DFT results

Compound & Space group & Method & Result & experiment \\
\hline
Ga4SnSe7 & Pc & vdW-DF-cx & E_form -0.54 eV per atom & - \\
Ga2EuSe4 & #70 & B3LYP & E_form -1.21 eV per atom & - \\
TaYBa2O6 & #225 & r2SCAN+D4 & theoretical bandgap 4.02 eV & band gap 4.6 eV (powder, diffuse reflectance) \\
Zn4Si2O7(OH)2·H2O & #44 & revPBE & a 8.635 Å; b 10.908 Å; lattice parameter c 5.236 Å & a = 8.37, b = 10.722, c = 5.118 Å (orthorhombic hemimorphite, single crystal, single-crystal X-ray diffraction, on the paper's own axes) \\
YVO4 & I41/amd & BEEF-vdW & average volume per atom 13.8 A^3/atom & volume 13.28 Å³/atom (diffraction) \\
Hf2SnC MAX phase & P63/mmc & r2SCAN+D3 & E_form -0.87 eV per atom & - \\
Ba6SbB3S12 & #14 & vdW-DF-cx & a 12.793 Å; b 20.946 Å; lattice parameter c 8.273 Å; β 101.33 deg & - \\
Ga2Sn2S5 & Pna21 & DFT-PBE & E_form -0.60 eV per atom & - \\
K2MgC2O6 & #166 & r2SCANh & theoretical smallest direct band-gap energy Eg,dir 5.96 eV & - \\
NiB & #63 & BEEF-vdW & E_form -0.21 eV per atom & formation enthalpy -46 kJ/mol (quoted from thermochemical reference data) \\
rock-salt YSb & Fm-3m & vdW-DF3-opt2 & a 6.157 Å & a = 6.165 Å (single crystal, 293 K, single-crystal X-ray diffraction) \\
hexagonal Sc3In & P63/mmc & AM05 & average volume per atom 22.4 A^3/atom & volume 23.13 Å³/atom (diffraction) \\